Simulation summary

| crystal | space group | system | measured | method | result |
|---|---|---|---|---|---|
| Al$_{9}$Ag$_{2}$Cu$_{4}$ | C2 | - | - | EAM (force field) | shear modulus (Hill average) 36.19 GPa; Young's modulus (Hill average) 97.80 GPa; highest zone-centre vibration of the computed cell 289.1 cm⁻¹; energy of mixing from Ag2Al3 and Cu2Al3 in the Immm structure 4.311 meV/atom; Poisson's ratio (Hill average) 0.351; longitudinal speed of sound in a polycrystal 5.577 km/s |
| Sb$_{2}$Se$_{2}$Te | R$\bar{3}$m | Au-for-Sb substitution, 1 in 26 | - | BEEF-vdW | substitution energy 1.22 eV |
| CoCu3 | P-6m2 | - | - | EAM (force field) | bulk modulus 139 GPa |
| zirconium molybdate (ZrMo$_{2}$O$_{8}$) | P$\bar{3}$m1 | - | ZrMo2O8 (phase not stated): density = 3.9 g/cm³ | HSE06+D3 | lattice constant a 5.865 Å; lattice constant c 6.060 Å; density 3.781 g/cm³; mean distance to the nearest neighbour 1.771 Å; mean distance from Mo to its 4 nearest neighbours 1.754 Å |
| Mo$_{2}$CeCSi$_{2}$ | P4/mmm | As-for-Si substitution, 1 in 8 | - | r2SCAN+D3(BJ)-ATM | substitution energy 0.01 eV |
| titanium arsenide (TiAs) | P2$_{1}$3 | (001) surface, 5.0 Å film | bulk TiAs (P63/mmc): band gap = 0 eV (metallic, no gap) | hybrid DFT (HSE06) | calculated band gap 0.00 eV |
| AgRbC$_{2}$ (110) | P4/mmm | 15.8 Å film | - | DFT (r2SCAN) | calculated smallest direct gap 2.749 eV |
| Hg2Mg5CdTe8 | Pm | - | - | PET-OMat-S (machine-learned potential) | transverse speed of sound in a polycrystal 1.544 km/s; elastic Debye temperature 157.4 K |